titanium aluminide (TiAl) (P6̄m2, hexagonal), 4 GPa / AM05 (remark: without LO-TO splitting) / highest-frequency Γ mode without LO–TO splitting: 370 cm⁻¹
Zn₂Cd₃S₄Te (I4̄m2, tetragonal) / PET-OMat-S (machine-learned potential) (remark: without LO-TO splitting) / highest-frequency Γ mode without LO–TO splitting: 282 cm⁻¹
SnHfO4 (Cmmm), on the lattice of SnGeO4 / PBE (remark: without LO-TO splitting) / highest-frequency Γ mode without LO–TO splitting: 904 cm⁻¹
cobalt monoboride (CoB) (Cmcm, orthorhombic), +2.4% uniaxial strain parallel to [100] / r²SCAN (remark: without LO-TO splitting) / highest-frequency Γ mode without LO–TO splitting: 730 cm⁻¹
SrZrC₄ (C2/m, monoclinic) / SevenNet-0 (machine-learned potential) (remark: without LO-TO splitting) / highest-frequency Γ mode without LO–TO splitting: 1669 cm⁻¹
zinc-blende germanium carbide (F4̄3m, cubic), +1.2% uniaxial strain parallel to [111] / PET-OMAD-S (machine-learned potential) (remark: without LO-TO splitting) / highest-frequency Γ mode without LO–TO splitting: 654 cm⁻¹
KLaSn2O6 (P4/mmm) / PBE (remark: without LO-TO splitting) / highest-frequency Γ mode without LO–TO splitting: 704 cm⁻¹
La₃V₃Tl₂C₂ (P4̄m2, tetragonal) / PET-OMat-S (machine-learned potential) (remark: without LO-TO splitting) / highest-frequency Γ mode without LO–TO splitting: 583 cm⁻¹
HfTaSe₄ (P2/m, monoclinic), -2.4% isotropic strain within the (100) plane / PBE+D3(BJ) (remark: without LO-TO splitting) / highest-frequency Γ mode without LO–TO splitting: 253 cm⁻¹
2H-aluminum nitride, -1% uniaxial strain parallel to [0001] / MEAM (force field) (remark: without LO-TO splitting) / highest-frequency Γ mode without LO–TO splitting: 801 cm⁻¹ [experiment: AlN (F-43m): highest zone-centre phonon 646 cm⁻¹ (film, infrared spectroscopic ellipsometry)]
FeCoPt3Ni3 (Pmm2) / PET-OMat-S (machine-learned potential) (remark: without LO-TO splitting) / highest-frequency Γ mode without LO–TO splitting: 244 cm⁻¹
Li₂TaNbO₆ (R3̄, rhombohedral) / SevenNet-l3i5 (machine-learned potential) (remark: without LO-TO splitting) / highest-frequency Γ mode without LO–TO splitting: 863 cm⁻¹
CuYS₂ (I4̄2d, tetragonal) / PET-MAD-S 1.6 (machine-learned potential) (remark: without LO-TO splitting) / highest-frequency Γ mode without LO–TO splitting: 320 cm⁻¹
WMoO₆ (Pmm2, orthorhombic) / PBEsol (remark: without LO-TO splitting) / highest-frequency Γ mode without LO–TO splitting: 959 cm⁻¹
TaTe2, sheet / r²SCAN (remark: without LO-TO splitting) / highest-frequency Γ mode without LO–TO splitting: 208 cm⁻¹
NiCu₃Al (R3m, rhombohedral) / PET-OMat-S (machine-learned potential) (remark: without LO-TO splitting) / highest-frequency Γ mode without LO–TO splitting: 325 cm⁻¹
rock-salt TlCl (Fm-3m) / r²SCAN (remark: without LO-TO splitting) / highest-frequency Γ mode without LO–TO splitting: 75 cm⁻¹ [experiment: TlCl (Pm-3m): zone-centre TO phonon 63 cm⁻¹ (infrared reflectivity oscillator fit)]
CdZn4O5 (R3m) / MACE-MPA-0 (machine-learned potential) (remark: without LO-TO splitting) / highest-frequency Γ mode without LO–TO splitting: 549 cm⁻¹
Al₂AsSb (R3m, rhombohedral), +2% isotropic strain within the (112̄0) plane / CHGNet 0.3.0 (machine-learned potential) (remark: without LO-TO splitting) / highest-frequency Γ mode without LO–TO splitting: 279 cm⁻¹
InGaP₂ (P4̄m2, tetragonal), at the lattice parameters of InGaAs₂ / PET-OMAD-S (machine-learned potential) (remark: without LO-TO splitting) / highest-frequency Γ mode without LO–TO splitting: 285 cm⁻¹ [experiment: unstrained InGaP2 (alloy, F-43m): highest zone-centre phonon 372 cm⁻¹ (infrared transmission)]
CuAu-ordered Ga₂PAs / GFN1-xTB (tight binding) (remark: without LO-TO splitting) / highest-frequency Γ mode without LO–TO splitting: 296 cm⁻¹
Li2CdSiS4 (I-4), -2% uniaxial strain along [001] / PBE (remark: without LO-TO splitting) / highest-frequency Γ mode without LO–TO splitting: 492 cm⁻¹
WMoTe₄ (P6̄m2, hexagonal), +0.5% isotropic strain within the (0001) plane / rev-vdW-DF2 (remark: without LO-TO splitting) / highest-frequency Γ mode without LO–TO splitting: 282 cm⁻¹
A-type Lu2O3 (P-3m1), -0.75% biaxial strain in the (0001) plane / PET-OMat-S (machine-learned potential) (remark: without LO-TO splitting) / highest-frequency Γ mode without LO–TO splitting: 536 cm⁻¹ [experiment: unstrained Lu2O3 (Ia-3): highest zone-centre phonon 612 cm⁻¹ (Raman)]
Ti4VC5 (R-3m) / PET-OMat-S (machine-learned potential) (remark: without LO-TO splitting) / highest-frequency Γ mode without LO–TO splitting: 693 cm⁻¹
B2 RuAl (Pm-3m) / PBEsol (remark: without LO-TO splitting) / highest-frequency Γ mode without LO–TO splitting: 322 cm⁻¹
Ge₅Si₃ (P3m1, trigonal), +2.4% uniaxial strain parallel to [11̄00] / GFN1-xTB (tight binding) (remark: without LO-TO splitting) / highest-frequency Γ mode without LO–TO splitting: 419 cm⁻¹
MgZnO2 (P-4m2), +0.5% biaxial strain in the (001) plane / LDA (remark: without LO-TO splitting) / highest-frequency Γ mode without LO–TO splitting: 560 cm⁻¹
gallium(II) sulfide (GaS), free-standing 2D crystal, +1.5% in-plane biaxial strain / PBEsol (remark: doubtful; without LO-TO splitting) / highest-frequency Γ mode without LO–TO splitting: 355 cm⁻¹
2H-gold / SevenNet-l3i5 (machine-learned potential) (remark: without LO-TO splitting) / highest-frequency Γ mode without LO–TO splitting: 107 cm⁻¹
CuPt-ordered GaAlAs₂, -4.5% uniaxial strain parallel to [0001] / MACE-MPA-0 (machine-learned potential) (remark: without LO-TO splitting) / highest-frequency Γ mode without LO–TO splitting: 346 cm⁻¹
TlSe-type TlInS2 (I4/mcm) / PET-OMAD-S (machine-learned potential) (remark: without LO-TO splitting) / highest-frequency Γ mode without LO–TO splitting: 329 cm⁻¹